Simulation summary

Task: estimate the PBE0 result for Sn3SSe5 (space group P3m1).
Answer: calculated bandgap energy 1.87 eV
Measurements on Sn3SSe5 (alloy, P-3m1) find an optical gap of 1.41 eV (300 K, piezoreflectance).

Task: estimate the PBE result for YLuO3 (space group R-3c, no. 167) (constrained to the LaLuO3 lattice).
Answer: calculated bandgap energy 2.94 eV

Task: estimate the r2SCAN result for Ni6GaSn (space group P-6m2) (+3.6% biaxial strain in the (0001) plane).
Answer: calculated bandgap energy 0.00 eV

Q: What does r2SCAN give for HfSnO4 (space group Cmmm) (+3% biaxial strain in the (001) plane)?
A: The calculated bandgap energy is 2.77 eV.

Task: estimate the LDA result for Ti2GeO6 (space group C222) (-1.2% uniaxial strain along [100]).
Answer: calculated bandgap energy 3.72 eV

Task: estimate the WC result for Zr3NbC4 (space group R-3m, no. 166) ((0001)-plane biaxial strain: -1%).
Answer: calculated bandgap energy 0.00 eV

Task: estimate the LAK result for KLaHfTiO6 (space group F-43m, no. 216).
Answer: calculated bandgap energy 2.99 eV

Q: What does GW (G0W0@PBE) give for antiperovskite Li3OCl?
A: The calculated bandgap energy is 7.20 eV.

Q: What does HSEsol give for a two-dimensional crystal of PbSb2Te4?
A: The calculated bandgap energy is 1.11 eV.

Task: estimate the r2SCAN0 result for GaAs (+1.6% strain along the [110] axis, no transverse cell relaxation).
Answer: calculated bandgap energy 1.72 eV
As measured, unstrained GaAs (cubic, F-43m) has a band gap of 1.4 eV (298 K).

Task: estimate the PBE result for Lu2NiAlO6 (space group P4/mmm, no. 123) (at 4.5 GPa).
Answer: calculated bandgap energy 0.00 eV

Q: What does PBE+D3(BJ) give for CdSn5O6 (space group Cm)?
A: The calculated bandgap energy is 0.37 eV.

Q: What does r2SCAN give for Tl3AsO3 (space group R3m, no. 160)?
A: The calculated bandgap energy is 1.49 eV.

Task: estimate the r2SCAN result for Ba3Ti2SnO9 (space group Cmmm) (-1% biaxial strain in the (001) plane).
Answer: calculated bandgap energy 2.62 eV

Task: estimate the HSE06 result for In2Se (space group Pn-3m).
Answer: calculated bandgap energy 0.00 eV

Q: What does MS2 give for a two-dimensional crystal of HfSTe (isotropic in-plane strain of +0.5%)?
A: The calculated bandgap energy is 0.00 eV.